formula & symmetry & system & theory & remark & result & experimental value \\
\hline
ordered ZrS0.5Se1.5 & P-3m1, no. 164 & P-3m1 order with 12% unlike pairs & rev-vdW-DF2 & - & crystal density 5.086 g/cm^3; average nearest-neighbor distance ⟨dNN⟩ 2.651 Å; cell parameter a 3.741 Å; c 24.32 Å & - \\
rock-salt lanthanum monoselenide & - & - & DFT-LDA & - & single-crystal elastic constant C44 13.69 GPa; polycrystalline Poisson's ratio ν (Hill average) 0.324; longitudinal sound velocity vl (polycrystalline) 4.363 km s⁻¹; shear sound speed (polycrystalline) 2.227 km s⁻¹; Debye temperature (elastic) 247.8 K & Debye temperature = 231 K (calorimetric, low-temperature specific heat) \\
TiSnS4 & Imma, no. 74 & -0.5% uniaxial strain along [010] & GGA-PBE & - & cell parameter a 6.981 Å; b-axis lattice constant 7.398 Å; c 10.41 Å; crystal density 3.642 g/cm^3; average nearest-neighbor distance ⟨dNN⟩ 2.481 Å; shortest Ti–neighbor distance in the first coordination shell 2.442 Å & - \\
Ga5InN6 & P3m1, no. 156 & - & r²SCAN & - & CBM effective mass 0.16 m₀ & - \\
ordered TiTe1.5S0.5 & - & atomically thin sheet, -3% biaxial strain in its plane & GGA-PBE & doubtful & work function φ 4.8 eV & - \\
InTe & P-6m2 & - & r2SCAN+D4 & - & average volume per atom 36 Å3/atom & InTe (Fm-3m): volume = 29.22 Å³/atom (diffraction) \\
Si5CGe4 & R3m, no. 160 & +2% uniaxial strain along [0001], other dimensions held & MS2 & - & average DOS within approximately ±0.2 eV of the Fermi level 0.040 states/eV per atom & - \\
CdI2 (cadmium iodide) & P4_2/nmc, no. 137 & - & PBEsol+D3(BJ) & - & CBM effective mass 0.21 m₀ & - \\
BiNbC2 & P6_3mc, no. 186 & - & r2SCAN+D3(BJ) & - & crystal density 7.088 g/cm^3; average nearest-neighbor distance ⟨dNN⟩ 2.120 Å; cell parameter a 3.463 Å; c 14.71 Å; average Nb-site bond length (4 nearest neighbors) 2.059 Å & - \\
TiWC & P3m1, no. 156 & - & r²SCAN & - & average DOS within approximately ±0.2 eV of the Fermi level 0.243 states/eV per atom; ⟨vF⟩ 2.373 10⁵ m/s & - \\
ordered Sn0.375Si0.125Ge0.5 & P-43m, no. 215 & - & GGA-PBE & doubtful: it includes the strain energy of another functional's geometry & formation energy per atom 0.1 eV/atom & - \\
CSi2N4 & P21/m & - & PBE0@PBE & - & theoretical energy gap 4.3 eV & - \\
GeSi2N4 & Pm, no. 6 & -3% uniaxial strain along [100] & SevenNet-0+D3(BJ) (machine-learned potential) & - & strain energy Es 7.561 meV atom⁻¹; uniaxial stress σ (positive in tension) -7.061 GPa & - \\
Co4GeSi & P-6m2 & - & MACE-MPA-0 (machine-learned potential) & - & formation energy per atom -0.2 eV/atom & - \\
rhombohedral Sb & R-3m & +1% uniaxial strain along [11-20], other dimensions held & MS2 & doubtful & average DOS within approximately ±0.2 eV of the Fermi level 0.103 states/eV per atom & - \\
NbMo3N4 & P-6m2 & P-6m2 order with 12% unlike pairs & MACE-MPA-0 (machine-learned potential) & - & G_VRH 186.7 GPa; aggregate Young's modulus Y (VRH) 480.9 GPa; Γ-point frequency of the computational cell's topmost phonon branch 617.4 1/cm; energy relative to the P-3m1 ordering -1.066 meV atom⁻¹; polycrystalline Poisson's ratio ν (Hill average) 0.288; longitudinal sound velocity vl (polycrystalline) 8.405 km s⁻¹ & - \\
GeSiS2Se2 & C2, no. 5 & - & GGA-PBEsol & - & lowest optical-branch frequency at the BZ center (negative for an imaginary mode) 55.34 1/cm & - \\
LaLuAl2O6 & R32, no. 155 & +1.2% biaxial strain in the (0001) plane & r²SCAN & - & harmonic average of the effective mass of holes over crystal directions 0.954 m₀; strain energy Es 4.244 meV atom⁻¹; mean in-plane normal stress in the tension-positive convention 5.773 GPa & - \\
TaSiCSn & P3m1, no. 156 & at 10 GPa & GGA-PBEsol & - & cell parameter a 3.064 Å; c 22.75 Å; crystal density 9.152 g/cm^3; average nearest-neighbor distance ⟨dNN⟩ 2.141 Å; shortest Si–neighbor distance in the first coordination shell 1.757 Å; first-shell Si bond distance (max.) 1.883 Å & - \\
orthorhombic chromium vanadate & - & - & GGA-PBE & - & formation energy per atom -2.2 eV/atom & - \\
PtAu & R-3m & - & PET-OMAD-S (machine-learned potential) & - & average volume per atom 16 Å3/atom & - \\
LaNi4Cu2Al6 & Immm & - & GGA-PBE & - & largest local magnetic moment (spin contribution) 0.000 Bohr magnetons & - \\
Pd5Ni3Cu2C2 & F-43m, no. 216 & - & GGA-PBE & - & largest local magnetic moment (spin contribution) 0.600 Bohr magnetons & - \\
BeCd4Zn3O8 & Pm & - & HSE06@PBE & - & theoretical min. direct gap 1.694 eV & - \\
Sn2GeSeTe2 & P-3m1, no. 164 & - & GGA-PBE & without LO-TO splitting & highest optical phonon frequency at Γ 152 1/cm & - \\
Ga2AlN3 & P3m1 & - & GW (G₀W₀@PBE) & - & theoretical energy gap 3.6 eV & Ga2AlN3 (alloy, P63mc): band gap = 4.09 eV (film, photoluminescence peak) \\
Ti4Ni4GeSi3 & Pm, no. 6 & at 16 GPa & GGA-PBE & - & average DOS within approximately ±0.4 eV of the Fermi level 0.469 states/eV per atom & - \\
GdGa2AlO6 & R3 & - & GGA-PBEsol & - & formation energy per atom -2.6 eV/atom & - \\
LiIn & Pm-3m, no. 221 & on the lattice of RhIn & MACE-MPA-0 (machine-learned potential) & - & B0 69 GPa & LiIn (β-brass type, Pm-3m): bulk modulus = 46 GPa (high-pressure phase, zero-pressure value from fit) \\
ScGaAl2N4 & P3m1, no. 156 & -0.5% biaxial strain in the (0001) plane & GGA-PBEsol & - & cell parameter a 3.200 Å; c 10.40 Å; crystal density 4.044 g/cm^3; average nearest-neighbor distance ⟨dNN⟩ 1.931 Å; shortest Sc–neighbor distance in the first coordination shell 2.003 Å; first-shell Sc bond distance (max.) 2.141 Å & - \\
LuRu3C & Pm-3m, no. 221 & -2.4% biaxial strain in the (110) plane & r²SCAN & - & average volume per atom 13 Å3/atom & - \\
TaVP2 & Imm2 & - & GGA-PBE & - & theoretical energy gap 0.0 eV & - \\